Simulation summary

* C24H16S2 (P21/c), at 0.5 GPa: HSE06+D3 maximum first-shell C–neighbour separation r_max 1.495 Å, volumetric change -4.063 %
* tetragonal CrSi₂ (P4/mmm, No. 123): MACE-MPA-0 (machine-learned potential) (remark: not the ground state) G_VRH 46.48 GPa, modulus of elasticity (Hill average) 123.8 GPa, elastic stiffness constant C11 128.2 GPa, elastic stiffness constant C12 96.73 GPa, elastic stiffness constant C13 118.8 GPa, elastic stiffness constant C33 276.1 GPa [experiment: CrSi2 (P6222): shear modulus 147 GPa, Young's modulus 354.6 GPa (single crystal)]
* TlInF6 (R-3): HSE06 elastic stiffness constant C33 48.44 GPa, elastic stiffness constant C44 28.75 GPa, VRH Poisson's ratio 0.066, aggregate compressional wave velocity V_P 2.634 km/s, isotropic aggregate V_S 1.796 km/s, θ_D^el 227.1 K
* LuCuSSe (C2/m): r²SCAN volumetric mass density 6.877 g/cm³, mean nearest-neighbor separation 2.436 Å, lattice parameter along the a axis 14.15 Å, length of lattice vector b 3.885 Å, c 6.837 Å, angle β between the conventional lattice vectors a and c 116.1 degrees
* cubic Y₄C₃ (I4̄3d, No. 220), at 4.5 GPa: GW (G0W0 from HSE06) theoretical lowest direct bandgap 0.881 eV
* orthorhombic BeCdZnSe₃ (Imm2, No. 44), under uniaxial strain of -2.4% in the [010] direction: mBEEF strain-induced change in total energy 4.278 meV/atom, σ (uniaxial, tension positive) -2.496 GPa
* monoclinic Ni₄Sn₃Sb (C2/m, No. 12): optPBE-vdW (remark: doubtful: it includes the strain energy of another functional's geometry) ΔE relative to the Pmm2 configuration 1.540 meV/atom
* MnNiSi (P63/mmc): r2SCAN-L magnetic moment per atom 0.86 μB/atom [experiment: MnNiSi (Pnma): net moment 0.873 μB/atom]